| formula | space group | system | measured | functional | remark | result |
|---|---|---|---|---|---|---|
| InBr | No. 221 | - | InBr (Cmcm): smallest direct gap = 2.33 eV (2 K, polarised reflection) | GLLB-SC | - | calculated minimum direct band gap 2.101 eV |
| C3H3IN2O3 | No. 11 | - | - | RS-DDH | - | calculated minimum direct band gap 5.462 eV |
| PtCu3 | No. 25 | - | PtCu3 (Pm-3m): formation enthalpy = -43.2 kJ/mol | revTPSS | doubtful: it includes the strain energy of another functional's geometry | enthalpy of formation -0.1 eV atom⁻¹ |
| V5Ge | Cmmm | +0.75% biaxial strain in the (100) plane | - | r2SCAN | - | electronic DOS in a window of about ±0.2 eV centered on the Fermi energy 0.847 states/eV per atom; strain energy per atom 1.250 meV atom⁻¹; ⟨σ_∥⟩ (tension positive) 1.914 GPa |
| KTlAu2I4 | No. 23 | -3.6% biaxial strain in (010), no Poisson relaxation | - | HSE06 | - | calculated minimum direct band gap 3.454 eV; orientationally averaged effective hole mass (harmonic average) 1.442 mₑ; strain energy per atom 6.242 meV atom⁻¹; ⟨σ_∥⟩ (tension positive) -0.764 GPa |
| K2AgAuS2 | No. 187 | - | - | MACE-MPA-0 (machine-learned potential) | doubtful: the cell is unstable against strain in DFT | arithmetic mean of the Voigt and Reuss shear moduli 16.97 GPa; modulus of elasticity (Hill average) 43.62 GPa; stiffness matrix element C11 80.81 GPa; stiffness matrix element C12 46.53 GPa; stiffness matrix element C13 12.98 GPa; stiffness matrix element C33 37.43 GPa |
| AgBi2F8 | C2/m | - | - | mBEEF | doubtful: it includes the strain energy of another functional's geometry | enthalpy of formation -2.1 eV atom⁻¹ |
| BePb4SSe4 | I4/m | - | - | HSE06 | - | calculated VBM–CBM gap 1.2 eV |